Simulation summary

USb2 [P4/nmm], +0.5% uniaxial strain along [110]; PBEsol; electronic DOS in a window of about ±0.4 eV centered on the Fermi energy: 2.171 states/eV per atom; largest atomic spin magnetic moment: 1.773 μ_B; E$_{strain}$: 0.350 meV atom⁻¹; uniaxial stress σ (positive in tension): 0.834 GPa; vs measured: unstrained USb2 (P4/nmm): ordered moment 1.9 μB (single crystal, for U, elastic neutron scattering)
orthorhombic NaAcPb₂S₄ [Cmme, no. 67]; PET-OMat-S+D3(BJ) (machine-learned potential); speed of sound (shear waves, polycrystal): 2.049 km/s; Debye temperature from elastic wave velocities: 229.8 K
Cd5Zn2Se3Te4 [R3m]; HSE06; calculated direct band gap: 1.048 eV
In4AlAs4Sb [Imm2]; PBEsol; Debye temperature from elastic wave velocities: 241.9 K
InGa$_2$Al$_3$N$_6$ [P3m1], -0.75% biaxial strain in the (0001) plane; PBEsol (remark: without LO-TO splitting); top zone-centre optical mode: 832 cm-1
RbCuMgS$_2$ [Cmme]; AM05; formation energy from the elements: -1.0 eV atom⁻¹
Mo$_3$VSe$_8$ [Imm2]; PET-OMAD-S (machine-learned potential) (remark: doubtful: it includes the strain energy of another functional's geometry); formation energy from the elements: -0.7 eV atom⁻¹
MgLi2PbS4 [I-42m]; MACE-MPA-0 (machine-learned potential); bulk modulus B$_0$: 37 GPa
TaCr$_2$Mo$_8$ [C2/m]; r2SCAN; formation energy from the elements: 0.1 eV atom⁻¹
Ba$_2$Zn$_2$PAsO [Cm]; PBEsol; effective mass of electrons: 0.29 m0
Bi$_2$InS$_4$I [C2/m]; PET-MAD-S 1.6 (machine-learned potential); lowest optical phonon frequency at Γ (imaginary shown as negative): 33.52 cm-1
BaPdCuGa [R3m]; HSE06; bulk modulus B$_0$: 52 GPa
In$_3$VO$_7$ [R3m]; HSE06; effective mass of electrons: 0.68 m0
MgZn3Se4 [Cm]; r2SCAN+D4; hole conductivity effective mass (directional harmonic mean): 0.404 m0
C$_6$H$_{16}$Al$_2$Cl$_4$N$_2$ [P-1], -1% uniaxial strain along [010]; MS1; calculated E$_g$: 6.4 eV
C$_{26}$H$_{12}$Se$_8$ [P-1], on the lattice of C26H12S8; optB88-vdW; hole conductivity effective mass (directional harmonic mean): 0.812 m0
BaLa$_2$FeS$_5$ [I4/mcm], spins alternating (101) planes; PBEsol; largest atomic spin magnetic moment: 2.925 μ_B; energy difference E − E(FM start): 158.5 meV per Fe atom
YNbN$_2$ [P6$_3$/mmc]; MACE-MPA-0 (machine-learned potential); cell volume per atom: 12 Å³/atom
MgCo$_2$Sn [P4/mmm]; mBEEF; electronic DOS in a window of about ±0.2 eV centered on the Fermi energy: 0.495 states/eV per atom; mean magnitude of the group velocity on the Fermi surface: 2.240 10⁵ m/s
MoFe$_4$Au [F-43m], -1% biaxial strain in the (001) plane; EAM (force field); E$_{strain}$: 2.435 meV atom⁻¹; direction-averaged in-plane stress σ$_{ip}$ (positive for tension): -2.987 GPa
TiGeO$_4$ [P-42$_1$m]; PBEsol; calculated E$_g$: 1.4 eV
Zn$_8$Ag [I4/mmm]; r2SCAN; electronic DOS in a window of about ±0.2 eV centered on the Fermi energy: 0.331 states/eV per atom
CoNiAgCu [Pmm2], -0.5% uniaxial strain along [001]; HSE06; electronic DOS in a window of about ±0.2 eV centered on the Fermi energy: 0.307 states/eV per atom; spin polarisation of the electronic states near the Fermi level: -34.20 %; largest atomic spin magnetic moment: 2.186 μ_B
WCo$_5$ [Amm2], on the lattice of WIr5; r2SCAN; calculated E$_g$: 0.0 eV
PbCd$_3$SeTe$_3$ [Pmm2], +1% biaxial strain in the (001) plane, other dimensions held; HSE06 (remark: doubtful); hole conductivity effective mass (directional harmonic mean): 0.871 m0
Cs6GaBAs4 [C2]; PBEsol; cell volume per atom: 41 Å³/atom
Ga$_2$AlAs$_3$ [Cm]; r2SCAN; effective mass of electrons: 0.09 m0
Hf4MoSi3C8 [P3m1]; mBEEF; calculated E$_g$: 0.0 eV
C14 TiCr$_2$ [P6$_3$/mmc], -3% biaxial strain in the (0001) plane; r2SCAN+rVV10; cell volume per atom: 13 Å³/atom; vs measured: unstrained TiCr2 (P63/mmc): volume 14.05 Å³/atom (diffraction)
K2NaHfOF5 [I4mm]; r2SCAN; calculated E$_g$: 5.6 eV
SnCd$_7$Se$_4$Te$_4$ [Pm], on the lattice of SnGe7Se4Te4; HSE06; calculated E$_g$: 0.0 eV
In2Al3P2Sb3 [R3m]; r2SCANh; calculated E$_g$: 0.6 eV